ordered Ba$_{0.5}$Sr$_{0.5}$TaNO$_2$ (space group Cm, monoclinic) by SOGGA11-X → calculated bandgap 3.21 eV [observed: Ba0.5Sr0.5TaNO2 (alloy, Pm-3m): band gap = 1.95 eV (diffuse reflectance)]
MgPd$_5$Ag$_4$(110) (space group P4/mmm, tetragonal), thickness t = 4.5 Å by vdW-DF-C09 → electronic density of states near the Fermi level (within about 0.2 eV) 0.507 states/eV per atom
Zr4C3P (space group R-3m) by r²SCAN → lattice parameter a 3.408 Å, c 34.27 Å
LuCoH$_3$ (space group Cmcm, orthorhombic), neutral vacancy on the hydrogen sublattice (4-fold site), supercell of 30 atoms by HSE06 → electronic density of states near the Fermi level (within about 0.4 eV) 0.104 states/eV per atom
Sc$_4$NiCu$_2$Ga(11-20) (space group R-3m, rhombohedral), thickness t = 9.1 Å by HSE06 (remark: doubtful: it includes the strain energy of another functional's geometry) → surface energy 1.30 J/m^2
ordered Hg$_{0.25}$Zn$_{0.75}$S (space group P-43m, cubic), mercury-site cadmium, 1/4 substitution by SG4 → substitutional energy -0.86 eV
InAlBi2 (space group I-42d), Sn substituting for In, 1 in 8 by MS2 (remark: doubtful: it includes the strain energy of another functional's geometry) → substitutional energy 0.40 eV
FePdNi$_3$(001) (space group P-1, triclinic), thickness t = 10.7 Å by r²SCAN → electronic density of states near the Fermi level (within about 0.2 eV) 0.824 states/eV per atom, electron spin polarization in an energy window around E$_F$ -62.99 %, maximum atom-resolved spin moment 3.413 μ_B